Simulation summary

TaSn3SSe7 (P3m1) | rVV10 | density of states within about 0.4 eV of the Fermi level: 0.262 states/eV per atom | shear modulus (Hill average): 19.40 GPa | Young's modulus (Hill average): 49.42 GPa | elastic constant C11: 102.2 GPa | elastic constant C12: 31.13 GPa | elastic constant C13: 16.53 GPa
Cu4In3Sn3 (P3m1) | OFR2 (remark: doubtful: it includes the strain energy of another functional's geometry) | formation energy: -0.01 eV/atom
Ga4NP2As (Cm), -3% uniaxial strain along [001] | GGA-PBEsol | energy relative to the unstrained cell: 7.255 meV/atom | uniaxial stress, positive in tension: -4.163 GPa
PtTe (P42/m) | HSE | calculated smallest direct gap: 0.835 eV
β-acetonitrile (C2H3N), +3% uniaxial strain along [010] | r2SCAN+D3(BJ) | volume: 9.6 Å³/atom [experimental value: unstrained C2H3N (Cmc21): volume 10.74 Å³/atom (206 K, diffraction)]
RbTe (P-62m) | GGA-PBEsol | volume: 45.5 Å³/atom
Ti4PdCu (I422) | GGA-PBEsol | density of states within about 0.2 eV of the Fermi level: 1.417 states/eV per atom | energy relative to the P4/mmm structure: 119.9 meV/atom
GdMnRuSn2 (I-4m2) | PET-OMat-S (machine-learned potential) | elastic constant C11: 97.26 GPa | elastic constant C12: 76.11 GPa | elastic constant C13: 83.26 GPa | elastic constant C33: 134.2 GPa | elastic constant C44: -71.26 GPa
LaLuCu2O4 (P-3m1) | GGA-PBEsol | bulk modulus: 119 GPa
TiSn2NbSe8 (P3m1), -1% biaxial strain in the (0001) plane | rVV10 | volume: 24.7 Å³/atom
TaNbMo2 (Pmmm), -3% biaxial strain in the (010) plane, other dimensions held | GGA-PBEsol | lowest optical phonon at the zone centre (negative if imaginary): 175.5 cm⁻¹
Zr4RhCo (I422) | N12 | volume: 18.6 Å³/atom
dihafnium sulfide (P63/mmc) | HSE (remark: doubtful) | density of states within about 0.2 eV of the Fermi level: 0.334 states/eV per atom
Fe5Si7 (I4mm), -1% biaxial strain in the (001) plane | PBEsol+DMFT | largest lasting moment of a d shell in the paramagnet: 0.366 μB | largest instantaneous moment of a d shell: 1.666 μB | mass enhancement of the quasiparticles: 1.448
ScFeO3 (R-3c) | SCAN+rVV10 | largest spin moment on one atom: 4.169 μB [experimental value: ScFeO3 (R3c): ordered moment 3.71 μB (for Fe, 5 K, neutron powder diffraction)]
C5H9NO3S (P1) | r2SCAN+D3(BJ) | hole mass (harmonic mean over directions): 3.493 m_e
Zn4SSeTe2 (P-4m2) | GGA-PBEsol | bulk modulus: 59 GPa
Rb5CuBiP (R3m) | r²SCAN | formation energy: -0.37 eV/atom
ScIn6GaN8 (P3m1) | HSE | calculated smallest direct gap: 1.213 eV | hole mass (harmonic mean over directions): 0.424 m_e | median energy of the optical transitions: 6.350 eV
Ca4Ni4Al (C2/m), +0.75% biaxial strain in the (010) plane | HISS | volume: 20.8 Å³/atom
BaNb5O8 (P4/m), +1.5% biaxial strain in the (001) plane, other dimensions held | GGA-PBEsol | calculated band gap: 0.00 eV
AgHS (Pmc21) | PBEsol+D3(BJ) | hole mass (harmonic mean over directions): 0.585 m_e
Nb2MoSe4Te2 (P3m1) | r2SCAN+rVV10 | volume: 24.3 Å³/atom
Zn2SnSe4 (I-42m) | evGW0@PBEsol | calculated band gap: 1.81 eV